1. Mg4AgIn5, (110) film, about 9 Å thick, with Sn for the outermost In: PBEsol (remark: doubtful: a label or description may not fit the structure that was computed) distance from a replaced site to the nearest atom of the rest of the film 2.874 Å
2. ordered InCl0.6I0.4(010) slab [C2/m, no. 12], 4.8 Å thick film: PBEsol electron affinity 2.67 eV
3. ordered ZnS0.5Te0.5 [I-42d, no. 122]: PBEsol energy of formation -0.57 eV/atom
4. Sn3Pb3Se2Te4 [Cm, no. 8], neutral vacant Pb site (site 1 of 3), 36-atom cell, chemical potentials of the pure elements: WC (remark: doubtful: it includes the strain energy of another functional's geometry) defect formation energy 1.48 eV
5. PbAg2GeS4 [Ama2, no. 40], neutral antisite Ge on the Pb sublattice, periodic cell with 32 atoms: LDA calculated widest gap near the Fermi level 1.069 eV, calculated gap between filled and empty levels 1.069 eV; vs observed: undoped PbAg2GeS4 (Ama2): band gap 1.82 eV (absorption onset)
6. MnCo7 [Fm-3m], neutral Co vacancy (next to 10 Co and 2 Mn), 32-atom cell, Co-rich: PBEsol defect formation energy 2.02 eV
7. gallium(III) sulfide(010) slab [Cm, no. 8], 7.3 Å thick film: PBEsol surface energy 0.33 J/m2
8. AlGa2Ru3(100) slab [Cmmm, no. 65], 8.4 Å thick film: OFR2 work function 4.67 eV
9. BiAuTe(001) slab [P213, no. 198], 13.8 Å thick film: HSE06 work function 4.32 eV
10. BeZnTe2 [Cm], neutral Zn vacancy (site 1 of 2), 32-atom cell, from the pure elements: MACE-MPA-0 (machine-learned potential) defect formation energy 1.83 eV
11. orthorhombic zinc silicon nitride, Fe substituting for Si, Fe doping level: 12.5%: HSE06 calculated widest gap near the Fermi level 1.970 eV, calculated gap between filled and empty levels 0.908 eV, net spin moment of the cell 4 μB, largest spin moment on one atom 3.511 μB
12. AgZrHfMg [P4mm, no. 99]: LDA density of states within about 0.2 eV of the Fermi level 0.519 states/eV per atom, mean Fermi velocity 4.223 10⁵ m/s
13. wurtz-stannite SnCdAg2S4, Li substituting for Ag, sublattice concentration 1/8: PBEsol substitution energy -2.06 eV
14. In4CuMg [I4/mcm, no. 140], Cd substituting for Mg, sublattice concentration 1/4: TM (remark: doubtful: it includes the strain energy of another functional's geometry) substitution energy 0.22 eV
15. VW3S4Se4 [Cm, no. 8], neutral antisite S on the Se sublattice (site 4 of 4), periodic cell with 24 atoms: HSE12s (remark: doubtful: the cells may be in different spin or electronic states, so their differences needn't come from the stated change) density of states within about 0.4 eV of the Fermi level 0.165 states/eV per atom
16. Ni3PdPt2Fe2 [P4mm, no. 99], neutral antisite Ni on the Pt sublattice, 32-atom cell, chemical potentials of the pure elements: GAM (remark: doubtful: it includes the strain energy of another functional's geometry) defect formation energy -0.05 eV
17. Ag5IrCa6 [C2/m, no. 12], Pt substituting for Ag (next to 8 Ca), sublattice concentration 1/15: HSE06 substitution energy -1.36 eV
18. Mg4Se3O [Pm-3m, no. 221]: PBEsol onset of strong absorption (10 per μm) 3.179 eV, reflectance at 589 nm 21.55 %, refractive index at 589 nm 2.731, extinction coefficient at 589 nm 0.071, refractive index at 193 nm 2.136, extinction coefficient at 193 nm 2.323
19. IGZO [R3m, no. 160], B substituting for Zn, sublattice concentration 1/4: r2SCAN+rVV10 calculated widest gap near the Fermi level 1.700 eV, calculated gap between filled and empty levels 0.000 eV; vs observed: undoped InGaZnO4 (R-3m): band gap 3.27 eV (powder, optical gap)
20. SrB2MnO6 [R-3, no. 148]: HSE06 calculated widest gap near the Fermi level 3.713 eV, calculated gap between filled and empty levels 3.713 eV, largest spin moment on one atom 2.766 μB
21. OsBaTeO6 [P312, no. 149], neutral O self-interstitial, 27-atom cell, chemical potentials of the pure elements: HSE06 (remark: doubtful: it includes the strain energy of another functional's geometry) defect formation energy 2.06 eV
22. PdRh5(110) slab [P4/mmm, no. 123], 3.8 Å thick film: r2SCAN surface energy 2.48 J/m2
23. Al3MoSc4 [I4/mmm, no. 139], neutral vacant Al site (8-fold site), 32-atom cell, chemical potentials of the pure elements: r2SCAN+SOC (remark: doubtful: it includes the strain energy of another functional's geometry) defect formation energy 2.39 eV
24. Cu3Zr4 [I4/mmm, no. 139]: MACE-MPA-0 (machine-learned potential) (remark: without LO-TO splitting) top optical phonon 175 cm-1
25. NbVMnSe4 [P1]: PBEsol+DMFT largest lasting moment of a d shell in the paramagnet 3.949 μB, largest instantaneous moment of a d shell 4.049 μB
26. La4SrTe5 [I4/mmm, no. 139]: PBEsol volume 33.1 Å³/atom
27. ordered RbMg0.5Cd0.5F3 [Fm-3m, no. 225]: DD-PBE0 calculated widest gap near the Fermi level 10.46 eV, calculated gap between filled and empty levels 10.46 eV
28. Bi9La2Ca [P4/mmm, no. 123], neutral vacant La site, periodic cell with 24 atoms: r2SCAN density of states within about 0.4 eV of the Fermi level 0.584 states/eV per atom
29. Al5NAs4(010) slab [Cm, no. 8], 7.7 Å thick film: r2SCAN surface energy 0.69 J/m2
30. Co3La3Sb(0001) slab [P63/m, no. 176], 4.2 Å thick film: r2SCAN density of states within about 0.2 eV of the Fermi level 0.542 states/eV per atom, largest spin moment on one atom 0.000 μB
31. AlAuNiZr(11-20) slab [P-3m1, no. 164], 10.6 Å thick film: r2SCAN mean distance to the nearest neighbour 2.529 Å, distance between the film's outermost nuclei 8.874 Å, shortest distance between two atoms 2.396 Å
32. Pt7Nb [Fmmm, no. 69]: r2SCAN lattice constant a 5.610 Å, lattice constant b 5.611 Å, lattice constant c 15.80 Å, density 19.48 g/cm³, mean distance to the nearest neighbour 2.766 Å, mean distance from Nb to its 12 nearest neighbours 2.772 Å